DFT results

When B5AlN4P2 (space group R3) (-0.5% biaxial strain in the (0001) plane) is calculated with HSE06, the calculated bandgap energy is 3.25 eV.
When tetragonal Pt5ScAs (space group P4/mmm, #123) (using the YPt5As cell parameters) is calculated with PBEsol, the calculated bandgap energy is 0.00 eV.
In experiments on unstrained Sb2SeTe2 (R-3m), the band gap is 0.34 eV (296 K, optical transmission). We ran HSE06+D3 on tetradymite-type Sb2SeTe2 (sheared by +3.6% between the [1-100] and [0001] axes) and found that its calculated bandgap energy is 0.26 eV.
We ran HSE06 on L21 SnCuNi2 (sheared by +4.5% between the [110] and [001] axes) and found that its calculated bandgap energy is 0.00 eV.